| Crystal | Space group | System | Theory | Remark | Result | measured |
|---|---|---|---|---|---|---|
| AgLaSb | P6_3/mmc, No. 194 | on the lattice of LaCuSb | BEEF-vdW | - | calculated band gap 0.00 eV | - |
| ZnCdTe2 | Pmm2, No. 25 | - | PBEsol | - | energy difference ΔE with respect to the I-42d ordered configuration 7.345 meV/atom | - |
| SnMo2HfS8 | P2/m, No. 10 | at 4 GPa | r²SCAN+rVV10 | - | density of states within about 0.4 eV of the Fermi energy 0.282 states/eV per atom | - |
| C6H4F8N2O6 | P-1 | -0.5% uniaxial strain along [100] | HSE06+D3 | - | calculated minimum direct energy gap 6.434 eV | - |
| Pu | Fddd, No. 70 | +2.4% biaxial strain in the (010) plane | r2SCAN | without LO-TO splitting | ω_max(Γ) 193 cm^-1 | - |
| Cu5Rh2Ni | Pmmm, No. 47 | - | PBEsol | - | density of states within about 0.2 eV of the Fermi energy 1.102 states/eV per atom | - |
| V | Im-3m, No. 229 | - | LDA | - | average volume per atom 12.6 Å3/atom | volume 13.73 Å³/atom (diffraction) |
| SnCu6Ge | P4/mmm, No. 123 | - | HISS | - | average volume per atom 13.5 Å3/atom | - |
| AlCuSSe | I2_12_12_1, No. 24 | +2% biaxial strain in the (010) plane | HSE06 | - | cell length a 5.333 Å; unit-cell parameter b 5.608 Å; c lattice constant 10.97 Å; mass per unit volume 4.079 g/cm³; ⟨dNN⟩ 2.329 Å; shortest Cu–neighbor distance in the first coordination shell 2.351 Å | - |
| cubic VSrO3 | Pm-3m, No. 221 | +4.5% shear strain between [110] and [001] | HSE06 | doubtful | calculated band gap 0.33 eV | - |
| AlLaBaO4 | Imma, No. 74 | - | PBE0 | - | calculated band gap 4.22 eV | - |
| Cd2N | Pbcn, No. 60 | - | HSE06 | - | average volume per atom 17.0 Å3/atom | - |
| CuZr2Hf | P4/mmm, No. 123 | - | PET-OMat-S (machine-learned potential) | - | lowest zone-center optical phonon frequency (negative if imaginary) 96.23 cm^-1 | - |
| SrCa2PbTe4 | P2/m | - | LDA | - | calculated band gap 1.83 eV | - |
| PtPd2C2 | C2, No. 5 | -3% biaxial strain in the (010) plane | HSE06 | - | average volume per atom 12.1 Å3/atom | - |
| Pt6AgAu | P4/mmm | +3% biaxial strain in the (001) plane | PBEsol | doubtful | E_strain 15.39 meV/atom | - |